DFT-r2SCAN predicts that LiAgF3 (space group P-1) has a largest atomic moment of 0.54 μB, a magnetisation of 0.00 T and a lead of parallel spins over the best other order of -28 meV per magnetic atom.
DFT-PBE predicts that Mn<sub>2</sub>Ti (space group P6<sub>3</sub>/mmc, hexagonal) has a volume of 12.6 Å³/atom. In experiments on it, the volume is 13.27 Å³/atom (diffraction).
r2SCAN+U+rVV10 fit to orders, Monte Carlo predicts that CrVCl4 (space group C2/c) (transition: Néel) has a Néel temperature by the fit to orders of 72 K.
r2SCAN+D4 gives seleninyl fluoride (SeOF<sub>2</sub>) (space group Pca2<sub>1</sub>, orthorhombic) a density of 3.50 g/cm³ and an energy above competing phases of -42 meV/atom.
DFT-r2SCAN predicts that ScSr<sub>2</sub>SbO<sub>6</sub> (space group R-3, rhombohedral) has a net magnetic moment of 0.00 μB/atom.
DFT-r2SCAN gives TiP2S6 (space group Fdd2) a net magnetic moment of 0.00 μB/atom.
r2SCAN+rVV10 predicts that AlCu<sub>2</sub>S<sub>2</sub>Cl (space group I-4m2, tetragonal) has a volume of 18.4 Å³/atom.
PBEsol+DMFT at 600 K, paramagnetic predicts that Mn(HCO3)2 (space group Pbca) has a largest instantaneous local moment along one axis by DMFT of 4.87 μB, a paramagnet's largest lasting local moment along one axis by DMFT of 4.9 μB and a gap of the paramagnet by DMFT of 4.7 eV.
r2SCAN+U+rVV10 predicts that FrCrF4 (space group P-62m) has a net magnetic moment of 0.00 μB/atom.
DFT-r2SCAN gives Os<sub>9</sub>Ta<sub>3</sub>Si<sub>3</sub>B<sub>2</sub> (space group P-62m, hexagonal) a volume of 13.3 Å³/atom.
r2SCAN+rVV10 gives AuRbI<sub>2</sub> (space group C2/m, monoclinic) a net magnetic moment of 0.00 μB/atom.
r2SCAN+rVV10 gives germanium difluoride (GeF<sub>2</sub>) (space group P4<sub>1</sub>2<sub>1</sub>2, tetragonal) a net magnetic moment of 0.00 μB/atom.
DFT-PBE gives Al<sub>3</sub>OsLa<sub>5</sub> (space group P6<sub>3</sub>/mcm, hexagonal) a largest atomic moment of 0.10 μB, a magnetisation of 0.02 T, a size of the spin polarisation at Fermi level of 0.0 % and a lead of parallel spins over the best other order of 3 meV per magnetic atom.
r2SCAN+U gives cubic quadruple perovskite Mn<sub>7</sub>PrO<sub>12</sub> (remark: 4f moments left out) a net magnetic moment of 1.40 μB/atom.
DFT-HSE06 predicts that CrLiNaO<sub>4</sub> (space group Cmcm, orthorhombic) has a calculated least direct gap of 4.15 eV.
DFT-r2SCAN predicts that Mo<sub>4</sub>B<sub>2</sub>C<sub>3</sub> (space group P6<sub>3</sub>/mmc, hexagonal) has a formation energy of -0.22 eV/atom.
an optimally tuned hybrid with spin-orbit coupling predicts that SnK<sub>2</sub>GeF<sub>6</sub> (space group Pm, monoclinic) has a calculated band gap of 6.83 eV.
r2SCAN+rVV10 predicts that TlNaCl<sub>2</sub> (space group Cmcm, orthorhombic) has a net magnetic moment of 0.00 μB/atom.
DFT-r2SCAN gives Ga<sub>3</sub>Au<sub>7</sub>Ni<sub>2</sub> (space group P4/mmm, tetragonal) a shear modulus of 22 GPa and a Young's modulus of 63 GPa.
r2SCAN+D4 gives hexagonal GST (space group P-3m1, trigonal) a density of 6.28 g/cm³ and an energy above competing phases of 26 meV/atom. Measurements on it find a density of 6.441 g/cm³ (trigonal, X-ray density).
DFT-r2SCAN predicts that CuMnThGe<sub>2</sub> (space group I-4m2, tetragonal) has a net magnetic moment of 0.71 μB/atom.
DFT-r2SCAN gives rubidium hexafluoroantimonate (RbSbF<sub>6</sub>) (space group R-3, rhombohedral) a density of 4.14 g/cm³, an energy above competing phases of -272 meV/atom and a cohesive energy of 3.86 eV/atom.
DFT-r2SCAN gives NaInSn2 (space group C2221) a density of 5.15 g/cm³ and a cohesive energy of 2.71 eV/atom.
r2SCAN+rVV10 predicts that BeNiS2 (space group P42/mmc) has a volume of 14.9 Å³/atom.
r2SCAN+rVV10 gives PbTlRbS<sub>2</sub> (space group P2<sub>1</sub>/m, monoclinic) a net magnetic moment of 0.00 μB/atom.
r2SCAN+D4 gives POCl<sub>5</sub> (space group P1, triclinic) a net magnetic moment of 0.00 μB/atom.
DFT-PBE gives CrScB<sub>4</sub> (space group Cmmm, orthorhombic) a bulk modulus of 222 GPa.
r2SCAN+rVV10 predicts that TlSb<sub>2</sub>AsTe<sub>2</sub> (space group P-3m1, trigonal) has a volume of 29.9 Å³/atom.
DFT-PBE gives SnAuYb (space group P-62m, hexagonal) a formation energy of -0.71 eV/atom.
r2SCAN+U gives CoNiCl<sub>4</sub> (space group P2/m, monoclinic) a largest atomic moment of 2.66 μB, a magnetisation of 0.10 T and a lead of parallel spins over the best other order of -32 meV per magnetic atom.
DFT-PBE gives LaCsS<sub>2</sub> (space group R-3m, rhombohedral) a volume of 33.1 Å³/atom.
DFT-r2SCAN gives MnCeAsO (space group P4/nmm, tetragonal) a volume of 18.4 Å³/atom.